First-principles data

- pyrostilpnite (silver thioantimonite): HSE average volume per atom 23.1 Å³/atom; vs expt.: volume = 21.49 Å³/atom (diffraction)
- AgAsO3 (space group R-3, #148): AFQMC on cohesion (against r2SCAN) auxiliary-field quantum Monte Carlo correction to the cohesive energy 0.04 eV/atom
- Mn6AlGe (space group C2/m): r²SCAN maximum magnetic moment on an individual atom 3.54 Bohr magnetons, volume magnetization μ0M 0.00 T, magnitude of the spin polarisation P at the Fermi energy 0.00 %
- tetragonal GeS2 (space group I-42d), (101) surface: r2SCAN+rVV10 specific surface energy 0.69 J/m²